Computed values

AlGaPSb [R3m]
functional: DFT (LDA)
enthalpy of formation: -0.24 eV/atom

BiCsF$_6$, (11-20)-oriented slab, approximately 8 Å thick, with Cl on the outermost F sites
functional: HSE06@PBE
computed minimum vertical band gap: 3.825 eV

Ga$_2$InScO$_6$ [P-3m1], (10-10) slab, slab thickness = 11.5 Å
functional: PBE+rVV10L
remark: doubtful: it includes the strain energy of another functional's geometry
specific surface energy: 1.07 J/m²

NiAs-type MgTe [P63/mmc], (10-10) surface, 7.2 Å film
functional: DFT-r2SCAN
mean nearest-neighbour distance: 2.918 Å
slab thickness between the outermost nuclei: 6.049 Å
minimum interatomic distance: 2.909 Å

α-Sc
functional: r2SCAN+rVV10
DOS near E$_F$ (about ±0.2 eV): 1.900 states/eV per atom
Fermi velocity averaged over the Fermi surface: 2.378 10⁵ m/s

GaAl$_6$BAs$_8$ [P3m1]
functional: MS2
directional harmonic mean hole mass ⟨1/m$_h$*⟩⁻¹: 0.263 m_0

Pb$_4$C$_3$Ge [P-4m2], neutral carbon vacancy (site 1 of 2), 32-site supercell
functional: DFT-r2SCAN
DOS near E$_F$ (about ±0.4 eV): 0.226 states/eV per atom

cubic perovskite CsCaF3 [Pm-3m]
functional: DFT-PBE
modulus of rigidity (Hill average): 26.70 GPa
Young's modulus (Voigt–Reuss–Hill average): 67.33 GPa
C$_{11}$: 92.32 GPa
C$_{12}$: 24.24 GPa
C$_{44}$: 22.68 GPa
experiment: shear modulus = 30.6 GPa (Voigt average of measured elastic constants), C11 = 102 GPa, C12 = 25.3 GPa, C44 = 25.5 GPa

ZrHfGe$_2$O$_8$ [Pm]
functional: r2SCAN+D3(BJ)
cell volume per atom: 11.2 Å³ per atom

ordered Sn$_{0.5}$Ge$_{0.5}$Se [Pmn2$_1$]
functional: rev-vdW-DF2
length of lattice vector a: 4.032 Å
lattice constant b: 11.30 Å
lattice constant c: 4.464 Å

ordered Bi$_2$Se$_{1.5}$Te$_{1.5}$ [P2/m], 2D sheet, N = 2 layers
functional: PBE+D3(BJ)
computed band gap: 0.52 eV

AlGaNAs [P3m1], (11-20) slab, slab thickness = 7.1 Å
functional: RPBE
remark: doubtful: it includes the strain energy of another functional's geometry
specific surface energy: -0.08 J/m²

ZrPtSi2 [Pmn21], (100) surface, 8.2 Å film
functional: PET-MAD-S 1.6 (machine-learned potential)
specific surface energy: 1.49 J/m²

Ga$_3$PAsSb [P3m1]
functional: MACE-MPA-0 (machine-learned potential)
remark: without LO-TO splitting
highest-frequency Γ mode without LO–TO splitting: 341 cm-1

CoCuAl2 [P4/mmm], (110) surface, 8.0 Å film
functional: PW91
net spin moment: 0.05 μ_B/atom

AlInO$_3$ [R3c]
functional: DFT-HSE06
computed minimum vertical band gap: 4.131 eV